Simulation summary

We ran PBEsol+SOC on molybdenum arsenide (MoAs2) [Pa-3, cubic] (remark: doubtful: it includes the strain energy of another functional's geometry) and found that its energy relative to the C2/m structure is 711.2 meV/atom.

We ran WC on LiAgPbSnS2Se2 [P1, triclinic] (remark: doubtful: it includes the strain energy of another functional's geometry) and found that its energy of mixing from Li2PbSnS2Se2 and Ag2PbSnS2Se2 in the C2 structure is 8.379 meV/atom.

We ran r2SCAN on CdZnGe2P4 [I-4, tetragonal] and found that its lattice constant a is 5.594 Å, its lattice constant c is 10.82 Å, its density is 4.384 g/cm³ and its mean distance to the nearest neighbour is 2.364 Å.

We ran DD-PBE0 on high-pressure delta-V2O5 ([001]–[010] shear strain: +3%) and found that its calculated band gap is 2.38 eV. When unstrained V2O5 (orthorhombic alpha-V2O5, Pmmn) is measured, the optical gap is 2.47 eV (powder, UV-Vis absorption).

We ran r2SCAN on Pb3ZnSTe3 [Amm2, orthorhombic] (remark: doubtful) and found that its mean lattice thermal conductivity at 300 K is 0.622 W/(m K) and its mean lattice thermal conductivity at 300 K with a single isotope of each element is 0.625 W/(m K).

We ran HSE12s on paramontroseite VO2 [Pnma] (+1.2% biaxial strain in the (010) plane) and found that its largest spin moment on one atom is 0.887 μB, its energy relative to the unstrained cell is 3.041 meV/atom and its mean in-plane stress, positive in tension is 3.919 GPa.

When the Nb-W-Mo compound NbWMo4 [Cmmm, orthorhombic] is calculated with SevenNet-l3i5 (machine-learned potential), the shear modulus (Hill average) is 50.90 GPa, the Young's modulus (Hill average) is 143.2 GPa, the Poisson's ratio (Hill average) is 0.407, the longitudinal speed of sound in a polycrystal is 5.379 km/s, the transverse speed of sound in a polycrystal is 2.130 km/s and the elastic Debye temperature is 283.4 K.

We ran r2SCAN on barium zinc bismuth hydride (BaZnBiH) [P3m1, trigonal] and found that its calculated smallest direct gap is 0.688 eV.